DFT results

According to r2SCAN meta-GGA, ReMnGe2 [P21] has a mass per unit volume of 10.92 g/cc, a decomposition energy (negative if stable) of 59 meV atom⁻¹, a cohesive energy of the solid of 4.65 eV atom⁻¹ and a N(EF) of 0.27 per eV per atom.
At the r2SCAN+rVV10 level, BiCu4O3 [C2] (spin-unpolarized) shows a calculated band gap Eg of 0.00 eV.
According to r2SCAN+rVV10, CaLaCuMnO6 [Pc] has a magnetic moment per atom of 0.00 μB per atom.
According to r2SCAN meta-GGA, Sr2TaP2 [Cm] has a formation energy per atom of -1.01 eV atom⁻¹.
According to r2SCAN+rVV10, Al2O2(CO3) [Pca21] has a formation energy per atom of -2.63 eV atom⁻¹.
According to r2SCAN meta-GGA, WBe2 [P6/mmm] has a bulk modulus K of 217 GPa.
At the r2SCAN+rVV10 level, IrMo3Te5 [P-1] shows a formation energy per atom of -0.27 eV atom⁻¹.
According to r2SCAN meta-GGA, LaCmAu2 [Pmmn] has a cell volume per atom of 26.4 Å3/atom.
According to r2SCAN+DMFT at 600 K with a fixed double counting, paramagnetic, Fe3CuAl4 [I4/mmm] (double counting: fixed, bands: r2scan, kelvin: 600) has a DMFT gap in the paramagnetic phase of 0.0 eV, a largest screened local moment along one axis from paramagnetic DMFT of 0.51 μB and a largest instantaneous local magnetic moment along one axis from DMFT of 1.68 μB.
At the r2SCAN meta-GGA level, a (31-3)-oriented surface of Zr4PtSi4 [C2/m] shows a surface energy γ of 1.90 J/m2.
At the PBEsol+DMFT at 600 K with a fixed double counting level, inverse Heusler Ti2MnGa (double counting: fixed, bands: pbesol, kelvin: 600) shows a magnetic-ion contribution to the states at the poorer edge of the DMFT gap (0 if there is no gap or a wide band sets it) of 0.00 %.
According to GGA-PBEsol, V2Pd7Te2 [Amm2] has a formation energy per atom of -0.28 eV atom⁻¹.
According to r2SCAN meta-GGA, LiTi4V3N8 [R-3m] has a shear modulus of 195 GPa and an elastic modulus of 464 GPa.
According to r2SCAN+rVV10, Bi2MnHfS6 [Pbcn] has a calculated band gap Eg of 1.67 eV.
According to SCAN, CsKTe [P63] has a cell volume per atom of 45.5 Å3/atom.
At the HSEsol level, RbNa3TiS4 [P-43m] shows a calculated minimum direct band gap of 3.98 eV, a calculated band-gap energy (incl. SOC) of 3.79 eV, a mass per unit volume of 1.89 g/cc and a decomposition energy (negative if stable) of 29 meV atom⁻¹.
At the r2SCAN+U level, In3CrO6 [R-3] shows a formation energy per atom of -2.04 eV atom⁻¹.
At the r2SCAN+U level, PrCoO3 [Cmcm] shows a cell volume per atom of 14.7 Å3/atom. Experiment gives PrCoO3 (Pm-3m) a volume of 10.80 Å³/atom (diffraction).
At the r2SCAN+rVV10 level, AgNiPS4 [Pna21] shows a mass per unit volume of 3.72 g/cc, a decomposition energy (negative if stable) of 94 meV atom⁻¹ and a cohesive energy of the solid of 3.69 eV atom⁻¹.
According to r2SCAN meta-GGA, MnTlAs [P4/nmm] has a mass per unit volume of 7.54 g/cc, a decomposition energy (negative if stable) of -11 meV atom⁻¹, a cohesive energy of the solid of 3.04 eV atom⁻¹ and a N(EF) of 0.06 per eV per atom.
According to r2SCAN meta-GGA, LaNbO [P21/m] has a mass per unit volume of 7.73 g/cc, a decomposition energy (negative if stable) of 98 meV atom⁻¹, a cohesive energy of the solid of 6.35 eV atom⁻¹ and a N(EF) of 0.66 per eV per atom.
At the r2SCAN meta-GGA level, CuWO3 [P2/c] shows a formation energy per atom of -1.79 eV atom⁻¹.
According to r2SCAN+rVV10, half-Heusler MnAuSb has a magnetic moment per atom of 0.00 μB per atom.
According to r2SCAN+U, Bi3WO7 [P1] has a bulk modulus K of 100 GPa.